InAlO₃ [R3m] by PBE+D3(BJ) (remark: doubtful) → directional harmonic mean hole mass ⟨1/mh*⟩⁻¹ 2.487 m_0
MgHfAs₂ [I4̄2d] by GLLB-SC → directional harmonic mean hole mass ⟨1/mh*⟩⁻¹ 1.499 m_0
RbMgNdHg [F4̄3m] by PET-OMat-S (machine-learned potential) (remark: not the ground state) → mean atomic volume 33.4 Å3/atom
α-silicon nitride, -0.5% (0001) biaxial strain by HSE06@PBE → computed lowest direct band-gap energy E_dir 6.293 eV; vs experiment: unstrained Si3N4 (P31c): optical gap 5.6 eV (powder, diffuse reflectance edge)
BiInSTe₂ [R3m] by r²SCAN+D3(BJ) → theoretical density 6.835 g cm⁻³, avg. NN distance rNN 2.909 angstrom, cell length a 4.146 angstrom, cell length c 59.85 angstrom, mean distance d_avg of the 6 nearest atoms from the In site 2.830 angstrom
Al₄S₃Se₃ [P2/m] by MACE-MPA-0+D3(BJ) (machine-learned potential) → mean atomic volume 19.7 Å3/atom
Mg₁₀GaAs [Amm2] by DFT-PBEsol → theoretical density 2.540 g cm⁻³, avg. NN distance rNN 2.977 angstrom, cell length a 10.19 angstrom, b lattice parameter 3.186 angstrom, cell length c 15.62 angstrom, mean distance d_avg of the 12 nearest atoms from the Ga site 3.051 angstrom
Zr₅SnN₆ [C2/m] by PET-OMat-S (machine-learned potential) → heat of formation -1.31 eV atom⁻¹